DFT results

compound & space group & method & result & experimental value \\
\hline
Rh5WZr6 & Immm & r²SCAN & ρλ product along the least favorable axis 15.5 ×10⁻¹⁶ Ω m² & - \\
BiEuRa2O6 & C2/m & r²SCAN & shortest Bi–O bond length 2.11 angstrom; shortest Eu–O bond length 2.27 angstrom; shortest Ra–O bond length 2.99 angstrom & - \\
tetragonal zinc diphosphide & - & HSE & theoretical band gap 2.15 eV & band gap = 2.1 eV (single crystal, indirect gap) \\
Tl2SrSe2O6 & C2/m & r²SCAN+rVV10 & conduction-band effective mass 0.69 m_e & - \\
Heusler AlTiCo2 & - & r²SCAN & elastic stiffness C11 307 GPa; elastic stiffness C12 106 GPa; elastic stiffness C44 139 GPa & - \\
Ni15CoGe4 & P4/mmm & r²SCAN & Co 3d electron count per atom (filled states) 7.6; cobalt 3d band centre (filled states only, Fermi level at zero) -3.05 eV; Ni 3d electron count per atom (filled states) 8.9; nickel 3d band centre (filled states only, Fermi level at zero) -2.14 eV; Ge 4s electron count per atom (filled states) 1.5; germanium 4s band centre (filled states only, Fermi level at zero) -9.88 eV & - \\
PuScRbBr6 & P-31c & r²SCAN+rVV10 & Pugh's ratio B/G 2.83; v_l 2.18 km/s; transverse wave speed c_T 1.07 km/s; Debye velocity 1.20 km/s; θ_D 107 K; κ_min 0.22 W/m-K & - \\
C10H10F4N3NbO & Cc & r²SCAN+rVV10 & ⟨V_Bader⟩(Nb) 8.9 Å³; ⟨V_Bader⟩(C) 9.9 Å³; ⟨V_Bader⟩(O) 16.2 Å³; ⟨V_Bader⟩(N) 13.9 Å³; ⟨V_Bader⟩(H) 5.1 Å³; ⟨V_Bader⟩(F) 16.1 Å³ & - \\
HfCu4Se4 & I-42m & r²SCAN shifted to the HSE06 gap & theoretical absorption edge offset above E_g 0.03 eV; optical absorption edge at 10 μm⁻¹ (direct transitions only) 3.24 eV; coefficient of direct absorption for 589 nm light 0.00 per μm; ideal solar cell efficiency for a 0.5 μm thick absorber with direct absorption only 12.8 % & - \\
Zn3SbI3 & Pm & r²SCAN+rVV10 shifted to the HSE06 gap & index of refraction at 589 nm approximately perpendicular to the bc-plane 2.60; refractive index at 589 nm at 3° to the c axis 2.63; refractive index along the b axis at 589 nm 2.66 & - \\
Cs2RbBiF6 & Fm-3m & r²SCAN & shear modulus 6.8 GPa; modulus of elasticity in tension 18.8 GPa; Poisson ratio (ν) 0.39; ρ 4.74 g/cm³; bulk modulus −V(∂P/∂V) 28.7 GPa; universal elastic anisotropy index 35 & - \\
NbTaC & C2/m & r²SCAN & Ta 5d projected DOS at the Fermi level (states/eV per Ta atom) 0.28; Nb 4d projected DOS at the Fermi level (states/eV per Nb atom) 0.36; C 2p projected DOS at the Fermi level (states/eV per C atom) 0.029 & - \\